First-principles data

Sr3CoO3I2 (P-6m2) by r2SCAN+U → density ρ 4.81 g/cm³, decomposition energy (negative if stable) 21 meV/atom
Cs2TlIn2 (I4/mmm) by DFT-PBE → formation energy -0.17 eV atom⁻¹
tin monosulfide (R-3m) by r2SCAN+rVV10 → cell volume per atom 26.2 Å3/atom [observed: SnS (Pnma): volume 24.19 Å³/atom (diffraction)]
MgNi8 (P4/mmm) by DFT-r2SCAN → cell volume per atom 11.0 Å3/atom
Rb7LiC48Cl8 (Pm) by r2SCAN+rVV10 → formation energy -0.54 eV atom⁻¹
K2Ca3Ge8 (P1) by DFT-r2SCAN → density ρ 3.42 g/cm³, cohesive energy Ec 3.32 eV atom⁻¹
samarium nitride (Fm-3m) by r2SCAN+rVV10 → compression modulus 161 GPa
Y3Co4B4N3 (I4/mmm) by DFT-PBE → net magnetization 0.00 μB/atom
cobalt monoboride (I41/amd) by DFT-PBE → cell volume per atom 7.8 Å3/atom [observed: CoB (Pnma): volume 7.86 Å³/atom (diffraction)]
AgMgVO4 (R-3) by DFT-r2SCAN → net magnetization 0.00 μB/atom
Ba2TiPoO6 (Fm-3m) by DFT-HSE06 → cell volume per atom 14.6 Å3/atom
FeRhO3 (P63/mmc) by r2SCAN+U → cell volume per atom 10.7 Å3/atom
GdMnGe (Pnma) by DFT-r2SCAN → max. atomic moment 7.21 Bohr magnetons, spontaneous magnetization 0.00 T, absolute DOS spin polarization at EF 0.0 %, E(lowest non-FM order) − E(FM) -108 meV per magnetic atom
KMn2P2 (I4/mmm) by DFT-r2SCAN → max. atomic moment 3.45 Bohr magnetons, spontaneous magnetization 0.00 T, absolute DOS spin polarization at EF 0.0 %
AgErSe2 (R-3m) by DFT-HSE06 (remark: 4f levels left out) → calculated smallest direct gap 3.00 eV
NaMn2F6 (Pc) by r2SCAN+U (remark: the magnetic order is undecided) → net magnetization 1.00 μB/atom